Simulation summary

orthorhombic CuLuBaTe<sub>3</sub> (space group No. 63) by PBEsol -> ΔE<sub>f</sub> -1.19 eV atom⁻¹
hexagonal FeHf<sub>2</sub>N (space group No. 194) by r²SCAN -> electronic density of states near the Fermi level (within about 0.2 eV) 0.371 states/eV per atom, spin polarisation in the vicinity of the Fermi level 25.13 %, largest on-site spin moment 2.067 Bohr magnetons
HfTa2W8 (space group C2/m) by HISS -> computed bandgap energy 0.00 eV
Rb3RhH6 (space group Fm-3m), at 3 GPa by mBJ -> energy at which optical absorption first reaches 10 per micrometre 5.358 eV, reflectance R at λ = 589 nm 8.413 %, n at 589 nm 1.817, extinction coefficient at 589 nm 0.000, n at 193 nm 1.820, extinction coefficient at 193 nm 1.259
triclinic C<sub>3</sub>H<sub>5</sub>N<sub>9</sub> (space group No. 2) by r²SCAN+D3(BJ) -> conduction-band effective mass 2.35 m_e
monoclinic AlScLu<sub>2</sub>O<sub>6</sub> (space group No. 12) by N12 -> hole eff. mass (directional harmonic avg.) 1.242 m_e
orthorhombic ordered In<sub>0.6</sub>Ga<sub>0.4</sub>P<sub>0.2</sub>Sb<sub>0.8</sub> (space group No. 44) by PET-MAD-S 1.6 (machine-learned potential) -> Hill-averaged shear modulus G<sub>H</sub> 25.13 GPa, isotropic Young's modulus in the Voigt–Reuss–Hill (VRH) scheme 64.30 GPa, ν (Hill average) 0.279, Vickers hardness (empirical model) 3.795 GPa, aggregate compressional wave velocity V<sub>P</sub> 3.878 km/s, polycrystalline shear wave velocity 2.147 km/s
trigonal InSb<sub>4</sub>Te<sub>7</sub> (space group No. 164), (0001) plane strained biaxially by +1.6% by HSE06+D3(BJ) -> electronic density of states near the Fermi level (within about 0.4 eV) 0.220 states/eV per atom
cubic ordered Fe<sub>2</sub>CoSn<sub>0.25</sub>Ge<sub>0.75</sub> (space group No. 215) by HSE06 -> ΔE<sub>f</sub> -0.07 eV atom⁻¹
InGaPAs (space group Pmn21) by SCAN -> ΔE<sub>f</sub> -0.36 eV atom⁻¹
rhombohedral MoFeMn<sub>2</sub>O<sub>6</sub> (space group No. 146) by PBEsol (remark: doubtful: the run may have ended in a false, metastable or unconverged electronic or spin state) -> largest on-site spin moment 3.692 Bohr magnetons [experimental value: ordered moment = 4 μB (for Mn, 10 K, powder neutron diffraction)]
InGa3BAs5 (space group R3m), at 2 GPa by WC -> electronic density of states near the Fermi level (within about 0.2 eV) 0.029 states/eV per atom